barium magnesium silicide (BaMgSi) in Pnma by HSE06 with spin-orbit coupling => calculated band gap 0.3 eV
praseodymium oxide (Pr2O3) in R-3c by HSE (remark: 4f levels left out) => calculated band gap 5.1 eV; vs experiment: Pr2O3 (hexagonal, P-3m1): band gap 3.8 eV
paraelectric Sn2P2S6 by r²SCAN+rVV10 => calculated band gap 1.8 eV
potassium iridium sulfide (KIrS2) in P-3m1 by GGA-PBE => calculated band gap 1.2 eV
cobalt chloride (CoCl2) in P21/c by HSE => calculated band gap 3.7 eV; vs experiment: CoCl2 (R-3m): optical gap 3.35 eV (single crystal, charge-transfer absorption edge)
strontium lutetium aluminum oxide (SrLuAlO4) in I4mm by r²SCAN => calculated band gap 4.5 eV
thallium palladium fluoride (Tl5Pd2F13) in Cmmm by HSE => calculated band gap 2.3 eV
CoSbSe2S in Pnma by HSE => calculated band gap 0.9 eV